First-principles data

formula	symmetry	case	functional	result	measured
Al2 N1 P1	#115	-	DFT-PBEsol	elastic constant C44 80.26 GPa	-
Ca2CdCuS4	P4/mmm	-	DFT-PBE	cell volume per atom 21.0 A^3/atom	-
Ga2GeSiO7	Cm	-	SevenNet-l3i5 (machine-learned potential)	frequency of the lowest Γ-point optical mode (negative values denote imaginary frequencies) -35.55 cm-1	-
C1 V2	#227	-	GFN1-xTB (tight binding)	cell volume per atom 10.9 A^3/atom	C1 V2 (Pbcn): volume = 10.99 Å³/atom (diffraction)
Cl1 H2 Na2 Sb1	#6	-	DFT-PBE	calculated band-gap energy 0.53 eV	-
Hf1 O4 W1	#123	(110) biaxial strain, ε = +1%	DFT-PBE	cell volume per atom 10.7 A^3/atom	-
Pd1 Ru1 Si2	#4	-	PET-OMat-S (machine-learned potential)	shear modulus (VRH average) 74.45 GPa; VRH Young's modulus 198.3 GPa	-
Hf3SnO8	P-43m	-	SevenNet-l3i5 (machine-learned potential)	cell volume per atom 11.3 A^3/atom	-